DFT results

## K2SbNbO6 (space group P4/mmm)
HSE06@PBE results
theoretical minimum vertical band gap: 2.942 eV

## AgAl3Cu (space group Cm, monoclinic), +2.4% axial strain along [100] at fixed cross-section
LDA results
near-Fermi-level density of states (DOS, window half-width ≈ 0.2 eV): 0.323 states/eV per atom
energy relative to the unstrained structure: 4.446 meV/atom
stress along the uniaxial loading direction (positive for tension): 3.728 GPa

## Pb3ZrTi2O9 (space group Cmmm), at 5 GPa
PBEsol results
V/N: 12.5 A^3/atom

## SnTe8TiZr2 (space group P2/m, monoclinic)
r2SCAN results
near-Fermi-level density of states (DOS, window half-width ≈ 0.4 eV): 0.371 states/eV per atom

## MnPdSb (space group I-4m2, tetragonal)
SevenNet-0 (machine-learned potential) results
remark: not the ground state; doubtful
V/N: 20.2 A^3/atom
experiment: MnPdSb (F-43m): volume = 20.16 Å³/atom (diffraction)

## C (space group Fd-3m), -1.5% biaxial strain in the (001) plane
GFN1-xTB (tight binding) results
hole effective mass (harmonic mean over directions): 0.412 m_0
energy relative to the unstrained structure: 9.670 meV/atom
direction-averaged in-plane stress σip (positive for tension): -18.96 GPa
experiment: unstrained C (diamond, Fd-3m): hole mass = 0.75 m_e (300 K, density-of-states)

## CuSbH4 (space group Cmmm)
MACE-MPA-0 (machine-learned potential) results
remark: doubtful: it includes the strain energy of another functional's geometry
ΔEf: 0.40 eV atom⁻¹

## CrIrO4 (space group Cmmm, orthorhombic)
PBE results
remark: not the ground state
V/N: 10.3 A^3/atom

## fluorite-type CoSi2, +1.6% (001) biaxial strain
LDA results
near-Fermi-level density of states (DOS, window half-width ≈ 0.2 eV): 0.341 states/eV per atom
average vF: 7.446 10⁵ m/s
energy relative to the unstrained structure: 4.750 meV/atom
direction-averaged in-plane stress σip (positive for tension): 3.843 GPa

## GdO3Sc (space group Pnma, orthorhombic), (001)-plane biaxial strain: -1.5%, cell clamped out of plane
rigid-ion Morse (force field) results
energy relative to the unstrained structure: 7.078 meV/atom
direction-averaged in-plane stress σip (positive for tension): -6.197 GPa

## AlO3Sc (space group C2/m, monoclinic), +0.75% (001) biaxial strain
LDA results
energy relative to the unstrained structure: 1.108 meV/atom
direction-averaged in-plane stress σip (positive for tension): 2.632 GPa

## As2AuBa2Pt (space group P-6m2, hexagonal), (11-20)-plane biaxial strain: +1.5%, cell clamped out of plane
PBE results
remark: doubtful
energy relative to the unstrained structure: 4.601 meV/atom

## F4KNaNi (space group Fmm2, orthorhombic)
r2SCAN results
remark: doubtful
electron band mass: 5.34 m_0

## Al2Si2Y (space group P-3m1, trigonal), pressure: 4 GPa
PBEsol results
wavenumber of the lowest-lying optical phonon at the Brillouin zone centre (negative if imaginary): 160.0 cm^-1

## Bi3GeSbTe7 (space group P3m1, trigonal)
LDA results
electron band mass: 0.11 m_0

## TiAg (space group Pm-3m)
PBE results
V/N: 17.7 A^3/atom
experiment: TiAg (P4/mmm): volume = 17.17 Å³/atom (diffraction)

## ordered Si0.5Ge0.375Sn0.125 (space group Pm, monoclinic), +0.75% (100) biaxial strain
PET-MAD-S 1.6 (machine-learned potential) results
energy relative to the unstrained structure: 1.450 meV/atom
direction-averaged in-plane stress σip (positive for tension): 1.300 GPa

## NaNbO3 (space group R3m, rhombohedral)
PBE results
remark: doubtful: the cell is unstable against strain in DFT
compression modulus: 142 GPa
experiment: NaNbO3 (Pbcm): bulk modulus = 157.5 GPa (298 K)

## Mn2SbCl (space group P3m1), on the lattice of Mn2AsCl
PBEsol results
total magnetic moment per atom: 1.83 μ_B/atom

## Al3As2Sb (space group I-4m2, tetragonal)
AM05 results
remark: doubtful
electron band mass: 0.13 m_0

## Li2TaSbO6 (space group R-3)
PBEsol results
compression modulus: 156 GPa

## VFeBi (space group F-43m)
GW (G0W0 from PBE) results
theoretical bandgap energy: 0.41 eV

## ordered MgSe0.8Te0.2 (space group I-4m2, tetragonal)
PBEsol results
compression modulus: 45 GPa

## C40 CrSi2, pressure: 3 GPa
PBEsol results
theoretical bandgap energy: 0.34 eV
experiment: CrSi2 (hexagonal C40, P6222) at ambient pressure: band gap = 0.4 eV (quoted from earlier experiments)